Calculated properties

KTi12Sn2Bi4Sb8 [Pmm2] by r2SCAN+rVV10 → V/N 25.0 A^3/atom
tetragonal Cu3YBa2O6 [P4/mmm, no. 123] by r2SCAN+U → V/N 14.7 A^3/atom; vs experiment: volume = 14.75 Å³/atom (diffraction)
ZrCuKS3 [Cmcm, no. 63] by r2SCAN → V/N 21.6 A^3/atom
SbSeO3F3 [P3, no. 143] by vdW-DF-cx → V/N 13.9 A^3/atom
Ac3Ba2O2N2H [I4/mmm, no. 139] by r2SCAN+rVV10 → V/N 20.8 A^3/atom
Mo2ZrC3 [P6_3/mmc, no. 194] by r2SCAN → V/N 11.1 A^3/atom
GaPdGe [F-43m, no. 216] by r2SCAN → V/N 17.6 A^3/atom
W2HfMg3Li2O12 [R3, no. 146] by r2SCAN+U → V/N 10.6 A^3/atom
Ga11Li5Sb6SiSe9S3 [P1, no. 1] by r2SCAN+rVV10 → V/N 25.1 A^3/atom
Sn2Ca2SrO7 [Cmc2_1, no. 36] by r2SCAN+rVV10 → V/N 13.3 A^3/atom
Gd2Si2O7 [P2_1/c, no. 14] by r2SCAN → V/N 11.9 A^3/atom; vs experiment: Gd2Si2O7 (P-1): volume = 12.29 Å³/atom (diffraction)
TlAsO4 [Cmcm, no. 63] by r2SCAN+rVV10 → V/N 13.7 A^3/atom
SnBa25F54 [P1, no. 1] by r2SCAN → V/N 20.0 A^3/atom
TiMnN2 [Pna2_1, no. 33] by HSE06 → V/N 12.4 A^3/atom
PbSb2O6-type MnSb2O6 by r2SCANh → V/N 12.1 A^3/atom; vs experiment: volume = 12.16 Å³/atom (298 K, diffraction)
(H3O)Ti2O3(HF)F3·2H2O [P-1, no. 2] by r2SCAN → V/N 9.7 A^3/atom